Simulation summary

Al2AsGa2PSb2 [No. 6], neutral Sb vacancy defect (site 2 of 2), supercell of 32 atoms / PBE (remark: doubtful) / total spin magnetic moment of the cell 0.162 μ_B / largest local magnetic moment (spin contribution) 0.010 μ_B
sphalerite-type CdSe, neutral Cd-on-Se antisite defect, supercell of 32 atoms / PBEsol / average outward displacement of the defect's nearest neighbors 0.174 Å / greatest distance moved by any host atom 0.174 Å
ordered W0.5Mo0.5S2 [No. 187], As incorporated on the S sublattice (next to 3 W), sublattice concentration 1/16 / SevenNet-l3i5 (machine-learned potential) (remark: doubtful: it includes the strain energy of another functional's geometry) / substitutional energy 1.5 eV
orthorhombic CaCl2 [Pnnm], (001) surface, 8.2 Å film / HSE06 / conduction band minimum below the vacuum level 1.7 eV
FeMnV2(110) [No. 123], 8.0 Å thick / PBE (remark: doubtful) / WF 4.7 eV
Bi2Sb2SeTe5 [No. 6], sheet, thickness of 2 layers / r2SCAN+D3(BJ) / ⟨dNN⟩ 2.943 Å / thickness between the outermost atoms 17.85 Å / average interlayer spacing 10.32 Å
MoCo2B4 [Immm], (001) surface, 6.2 Å film / PBEsol / WF 5.2 eV
Ba3Mo2O7 [No. 139] / PBEsol (remark: doubtful) / electronic DOS in a window of about ±0.4 eV centered on the Fermi energy 0.380 states/eV per atom
BiCuOSe(100) [No. 129], 4.0 Å thick / MACE-MPA-0 (machine-learned potential) / surface energy per unit area 0.3 J/m^2
Cd2Ga3InO8 [No. 166] / PBE / unit cell dimension a 6.208 Å / c-axis lattice parameter 15.71 Å
theta-Al2O3 / revPBE+D3 / computed electronic band gap 4.6 eV [observed: band gap 7.4 eV (θ)]
NiRu(101) [No. 123], 12.7 Å thick / PBE / surface energy per unit area 2.0 J/m^2
ordered ZnTe0.5Se0.5 [No. 115], neutral Te vacancy defect, 32-atom cell, μi = μi(pure element) / r²SCAN / E_f 3.2 eV
ordered MoS1.5Se0.5 [No. 6], sheet, layer number N = 1 / HSE06@PBE / computed electronic band gap 2.1 eV [observed: MoS1.5Se0.5 (alloy, P63/mmc): optical gap 1.79 eV (1 layer, photoluminescence)]
HfO8TiW2 [No. 1] / LDA / computed electronic band gap 0.0 eV
AlInO4Zn [No. 160] / PBE+D3 / computed electronic band gap 1.9 eV
WMo3Se3Te5 [Pm], neutral Se vacancy (next to 2 Mo and 1 W), 24-atom cell / PBE+D3(BJ) / average outward displacement of the defect's nearest neighbors 0.091 Å / greatest distance moved by any host atom 0.120 Å
AlB2-type B2Zr(11-20) [No. 191], 7.8 Å thick / PBE (remark: doubtful: the k-mesh, or the interpolation on it, may be too coarse) / electronic DOS in a window of about ±0.2 eV centered on the Fermi energy 0.424 states/eV per atom
Sr2ZrRuO6 [I4/m], F substituting for O (6-fold site), 8.33% F / PBEsol / electronic DOS in a window of about ±0.4 eV centered on the Fermi energy 0.325 states/eV per atom / spin polarisation in the vicinity of the Fermi level -71.20 % / total spin magnetic moment of the cell 3 μ_B / largest local magnetic moment (spin contribution) 0.892 μ_B
Ag2GeS3 [Cmc21] / LDA (remark: doubtful: it includes the strain energy of another functional's geometry) / formation energy -0.2 eV per atom [observed: formation enthalpy -198 kJ/mol (298 K, EMF)]
K2O3SY2 [No. 6] / PBEsol / volume per atom 18 Å³ per atom
Al2C2NbTi3(11-20) [No. 156], 6.1 Å thick / r²SCAN / electronic DOS in a window of about ±0.2 eV centered on the Fermi energy 0.559 states/eV per atom
O3SSn2 [No. 166] / MACE-MPA-0 (machine-learned potential) / volume per atom 17 Å³ per atom
Al8CoCu2Ru [No. 139] / PET-OMat-S (machine-learned potential) / bulk modulus B0 102 GPa